PBE+D3(BJ) predicts that TaWS4 (space group P-6m2) has a formation enthalpy of -1.04 eV per atom. PBEsol predicts that Ag2 Au1 Cu2 In7 (space group P2) (6 GPa) has a computed energy band gap of 0.00 eV. SevenNet-l3i5 (machine-learned potential) gives As2 Eu1 Ni2 (space group I4/mmm) (biaxial ε_∥ = -0.8%, (001) plane) a strain-induced change in total energy of 0.636 meV/atom and a mean biaxial stress (tension positive) of -0.725 GPa. LDA gives C14 ZrMn2 (space group P63/mmc) a N(E) within ~0.4 eV of E_F of 1.344 states/eV per atom. LAK gives β-Mg3As2 an average volume per atom of 21.4 A^3/atom. Experiment gives Mg3As2 (Pn-3m) a volume of 22.70 Å³/atom (diffraction). r2SCAN+SOC predicts that Ga1 Mg6 Sb1 (space group P-6m2) (lattice fixed to that of In6GaSb) has a N(E) within ~0.2 eV of E_F of 0.415 states/eV per atom. r2SCAN predicts that Cr1 Ga1 I2 S2 (space group Pmm2) has a net magnetic moment μ of 0.50 μB per atom. MACE-MPA-0+D3(BJ) (machine-learned potential) predicts that HAlO2 (space group Pmmn) has an average volume per atom of 8.4 A^3/atom. Experiment gives HAlO2 (Pnma) a volume of 7.38 Å³/atom (diffraction).